DFT results

Compound & Space group & Case & measured & Functional & Remark & Result \\
\hline
PdAu3Cu2In3 & P-62m & - & - & N12 & - & DOS within ~0.4 eV of E_F 0.346 states/eV per atom \\
RbIrTe2 & R-3m & - & - & TASK & doubtful & directionally averaged hole effective mass (harmonic mean) 1.048 m0 \\
TaWSe4 & P-6m2 & neutral W-on-Se antisite (next to 3 W), vs. pure elements, 24 atoms/cell & - & r2SCAN+rVV10 & - & formation energy E_f 5.51 eV \\
low quartz (SiO2) & - & neutral Cu interstitial defect, calculated in a cell of 27 atoms & - & r2SCAN+D4 & - & total spin moment m_s of the cell 1 μB; maximum atom-resolved spin moment 0.234 μB \\
RbCuMnTeS & C222_1 & - & - & r²SCAN & not the ground state & V/N 26.0 Å^3/atom \\
Zr5Mo & P4/mmm & (101)-oriented surface, d_slab = 9.5 Å & - & PBEsol & - & workfunction 3.42 eV \\
AgCuGa2Se2Te2 & C2 & Sb at the Te position, 1 out of 10 & - & SevenNet-l3i5+D3(BJ) (machine-learned potential) & - & substitution energy E_sub 0.64 eV \\
Rb2Mo3As3 & P-6m2 & K at the Rb position (site 1 of 2), 1 out of 8 & - & HSE06 & - & DOS within ~0.4 eV of E_F 0.303 states/eV per atom \\
Ba2CaUO6 & P21/c & - & - & HSE06 & - & computed VBM–CBM gap 4.20 eV \\
Ta3WMo & C2/m & (001)-oriented surface, d_slab = 11.1 Å & - & HSE06 & - & workfunction 4.06 eV \\
Y3IrAl3SnGe & P3 & neutral Y vacancy, vs. pure elements, 27 atoms/cell & - & MACE-MPA-0 (machine-learned potential) & - & formation energy E_f 2.87 eV \\
USb & Fm-3m & (001) surface, 15.2 Å film & - & PBEsol & doubtful & DOS within ~0.2 eV of E_F 3.479 states/eV per atom; spin polarisation near the Fermi level 86.94 % \\
MgLa3Bi5 & P6_3/mcm & Ge at the Bi position (8-fold site), 1 out of 20 & - & LDA & - & DOS within ~0.4 eV of E_F 0.586 states/eV per atom \\
BaPdAg2In4 & R-3m & (10-10)-oriented surface, d_slab = 5.4 Å & - & HSEsol & - & computed VBM–CBM gap 0.00 eV \\
Zr3CoGe2 & Pnma & (100)-oriented surface, d_slab = 5.3 Å & - & HSE06 & - & workfunction 4.05 eV \\
Ni2Cu2Al3 & R3m & - & - & PET-OMat-S (machine-learned potential) & - & Voigt–Reuss–Hill shear modulus 47.41 GPa; E_Hill 125.9 GPa; stiffness matrix element C11 171.4 GPa; stiffness matrix element C12 94.52 GPa; stiffness matrix element C13 81.90 GPa; stiffness matrix element C33 248.3 GPa \\
K2PbW2O8 & R-3m & - & - & vdW-DF & - & directionally averaged hole effective mass (harmonic mean) 1.429 m0 \\
FrLuSe2 & - & (11-20) slab, approximately 8 Å thick, indexed in the ordered unit cell, with Rb on the outermost Fr sites & - & r²SCAN & - & ionization energy 4.53 eV \\
Pb4SSe2Te & R3m & (11-20)-oriented surface, d_slab = 6.5 Å & - & r²SCAN & - & electron affinity 3.89 eV \\
Ag8As & I4/mmm & (100)-oriented surface, d_slab = 13.0 Å & - & LDA & - & DOS within ~0.2 eV of E_F 0.359 states/eV per atom \\
Pb3O4 & Pbam & Ir at the Pb position (site 1 of 2), 1 out of 12 & undoped Pb3O4 (P42/mbc): band gap = 2.1 eV (powder, optical) & HISS & doubtful: the step to a band edge, which was taken from another method's bands, may not hold here & computed largest eigenvalue gap in the neighborhood of the Fermi level 1.643 eV; computed electronic gap between occupied and empty levels 1.643 eV \\
Y3Cu2In3 & P31m & neutral In-on-Cu antisite, vs. pure elements, 24 atoms/cell & - & MACE-MPA-0 (machine-learned potential) & - & formation energy E_f 0.20 eV \\
TaCo2Al & Fm-3m & Mn substituting for Al, 1 in 8 & - & HSE06 & - & DOS within ~0.4 eV of E_F 0.227 states/eV per atom; spin polarisation near the Fermi level 49.96 %; total spin moment m_s of the cell 20.01 μB; maximum atom-resolved spin moment 3.875 μB \\
TiPtPd2 & P4/mmm & - & - & WC & doubtful: the average over energy may be far from the value at the Fermi level itself, and can even change the other way & DOS within ~0.4 eV of E_F 0.717 states/eV per atom \\
FeCr2S4 & C2/m & (001)-oriented surface, d_slab = 10.2 Å & - & HSEsol & doubtful: this k-mesh is coarse for a metal & workfunction 5.24 eV \\
Ca2CdI6 & C2/m & sheet, 1 layer & - & TASK & - & electron affinity 3.08 eV \\
Sc8As3PSe4 & R-3m & B at the Se position (site 1 of 2), 1 out of 8 & - & PBEsol & - & DOS within ~0.4 eV of E_F 0.305 states/eV per atom \\
NaOsOCl4 & C2/m & - & - & rev-vdW-DF2 & doubtful & magnetization M 0.09 Bohr magnetons per atom \\
NbW2Mo4 & I4mm & (110) surface, 11.1 Å film & - & HISS & doubtful: it includes the strain energy of another functional's geometry & γ_surf 3.60 J m-2 \\
Zn8S2TeSe5 & Pm & - & - & HSE06 & doubtful: it includes the strain energy of another functional's geometry & mixing enthalpy with respect to R3m Zn4STe3 and R3m Zn4SSe3 8.826 meV/atom \\
RhSbSe & P2_13 & Ge at the Sb position, 1 out of 16 & - & TPSS & - & computed largest eigenvalue gap in the neighborhood of the Fermi level 0.680 eV; computed electronic gap between occupied and empty levels 0.000 eV \\
BaLaFeNbO6 & I-4 & - & - & PBEsol+DMFT & - & largest screened d-shell local moment in the paramagnetic phase 3.806 μB; largest instantaneous d-shell moment m_inst 3.836 μB \\